Simulation summary

dihafnium sulfide (P6_3/mmc, no. 194) by PET-MAD-S 1.6 (machine-learned potential) → atomic volume 19 A^3/atom
L10 FePt (P4/mmm), +1.6% biaxial strain in the (001) plane by LDA → net magnetization 1.6 Bohr magnetons per atom; vs lab value: unstrained FePt (P4/mmm): net moment = 1.7 μB/atom
MgMn4S6 (R-3, no. 148), -2.4% biaxial strain in the (0001) plane by PBE → net magnetization 0.0 Bohr magnetons per atom
Sr3Ni2O5 (Immm, no. 71) by vdW-DF2 → atomic volume 15 A^3/atom
LiScAs2O7 (C2, no. 5) by PBE → formation energy from the elements -1.9 eV per atom
Ti3Mo3Al2C4 (P3m1, no. 156) by MACE-MPA-0 (machine-learned potential) → atomic volume 12 A^3/atom
TaWTe4, sheet, -2% biaxial strain in its plane by PBEsol → electronic density of states near the Fermi level (within about 0.2 eV) 0.707 states/eV per atom, E(ε) − E(0) 9.715 meV per atom, average in-plane stress (tensile positive) -2.183 N/m
PbRu3O8 (Cmmm, no. 65) by PBE → atomic volume 12 A^3/atom
cubic perovskite lead(II) titanate by PBEsol → G_VRH 98.77 GPa, Hill Young's modulus E_H 252.5 GPa, total energy with respect to the R3m structure 11.13 meV per atom, Poisson's ratio from the Hill-averaged bulk and shear moduli 0.278, polycrystalline longitudinal elastic wave velocity v_l 6.208 km/s; vs lab value: PbTiO3 (P4mm): Young's modulus = 81 GPa (298 K); PbTiO3 (phase not stated): Poisson's ratio = 0.2 (approximate, ceramic with PbTiO3 main phase)
ordered ScGa0.5Al0.5Se3 (R3, no. 146) by LDA → atomic volume 22 A^3/atom
ScInGa2O6 (R3, no. 146), R3 order with 50% unlike pairs by MACE-MPA-0 (machine-learned potential) → bulk modulus 177 GPa
TlBiS2 (R-3m), +1.5% biaxial strain in the (0001) plane, other dimensions held by WC → E(ε) − E(0) 3.870 meV per atom, average in-plane stress (tensile positive) 1.633 GPa
elpasolite Cs2KGaF6 by PET-OMAD-S (machine-learned potential) → atomic volume 18 A^3/atom
WMoSe2Te2 (Pm), +2% uniaxial strain along [100] by TPSS → electronic density of states near the Fermi level (within about 0.4 eV) 0.322 states/eV per atom
Mg3CTe (Pm-3m, no. 221), +2.4% biaxial strain in the (001) plane by PBEsol (remark: doubtful) → static k value 32
δ-TaNi3, -1.2% uniaxial strain along [010] by PBE → electronic density of states near the Fermi level (within about 0.2 eV) 0.618 states/eV per atom, E(ε) − E(0) 1.787 meV per atom, longitudinal stress in uniaxial tension (+) or compression (−) -3.796 GPa